Calculated properties

Ca4N2S [Cmcm]; r2SCAN+rVV10; volume: 18.7 Å³/atom
Ag2BaSiS4 [#121]; r2SCAN meta-GGA; volume: 23.1 Å³/atom
Fe2WB4 [#71]; r2SCAN meta-GGA; volume: 8.4 Å³/atom
PtPd2AgS4 [#84]; r2SCAN meta-GGA; volume: 18.4 Å³/atom
Al4V5 [#139]; r2SCAN meta-GGA; volume: 14.2 Å³/atom
CrV5 [#65]; r2SCAN meta-GGA; volume: 13.0 Å³/atom
AlMnPt2 [#139]; r2SCAN meta-GGA; volume: 14.7 Å³/atom
PbNa4O4 [#2]; r2SCAN meta-GGA; volume: 15.4 Å³/atom
MgAg2Zn [Fm-3m]; r2SCAN meta-GGA; volume: 16.5 Å³/atom; vs lab value: volume = 16.78 Å³/atom (diffraction)
Pd2NpSi2 [#139]; r2SCAN meta-GGA; volume: 17.4 Å³/atom
rocksalt LaS; r2SCAN meta-GGA; volume: 25.5 Å³/atom; vs lab value: volume = 24.24 Å³/atom (diffraction)
Sc21N11 [#146], spin polarisation off; r2SCAN meta-GGA; volume: 15.7 Å³/atom